- Li4NH (I41/a), (001) surface, 7.4 Å film: PBE0@PBE ionization potential (IP) 3.58 eV
- B2 MgSc (Pm-3m), (110) facet, film thickness 5.0 Å: RPBE (remark: doubtful) total density of states (TDOS) at EF 1.654 states/eV per atom
- AlSb (Cmcm), (100) facet, film thickness 10.9 Å: PBE+D4+SOC calculated VBM–CBM gap 0.00 eV; vs experiment: bulk AlSb (F-43m): band gap 1.6 eV
- Al2B3P5 (Cm): PET-MAD-S 1.6 (machine-learned potential) V/N 14.7 Å³/atom
- w-BN (P63mc), (11-20) facet, film thickness 6.4 Å: HSE06@PBE calculated VBM–CBM gap 5.05 eV; vs experiment: bulk BN (hexagonal, P63/mmc): band gap 6.4 eV (approximate)
- Mg2ZnSi3N6 (Cm), (010) surface, 13.8 Å film: HSE06@PBE calculated min. direct gap 2.510 eV
- NbWS4, neutral missing sulfur atom (VS) (next to 2 Nb and 1 W) in a sheet, supercell of 36 atoms: GGA-PBEsol (remark: doubtful) work function Φ 5.93 eV
- SnSSe (C2/m): PBE+D3(BJ) a 13.45 Å, length of lattice vector b 3.754 Å, c-axis length 6.481 Å, ρ_calc 5.304 g/cm³, average nearest-neighbor distance ⟨dNN⟩ 2.625 Å, cell angle beta (conventional cell) 118.5 deg
- PtNiGe2 (P21/c): GGA-PBEsol V/N 14.6 Å³/atom
- NiFe (R-3m), (10-10) surface, 5.8 Å film: PET-OMat-S (machine-learned potential) specific surface energy 2.34 J m⁻²
- Hf2Sn2Se3S5 (P1), substitutional phosphorus impurity at the sulfur site (PS) (site 1 of 5), 1 out of 10: PBE+D3(BJ) substitutional energy 2.57 eV
- H4FeMnO4 (P2/m), isolated sheet, 2-layer: rVV10 (remark: not the ground state) cleavage energy 0.62 J m⁻²
- zinc-blende BP (F-43m), (110) facet, film thickness 20.9 Å: GGA-PBEsol electron affinity 5.21 eV
- Mo2S3Se (Pm), isolated sheet, 1L nanosheet: rVV10 (remark: doubtful) orientationally averaged effective hole mass (harmonic average) 0.627 mₑ
- MgBC (P-6m2), (11-20) surface, 7.1 Å film: GGA-PBEsol work function Φ 3.40 eV
- Si2CGe (P3m1), (11-20) facet, film thickness 7.0 Å: GGA-PBEsol specific surface energy 0.96 J m⁻²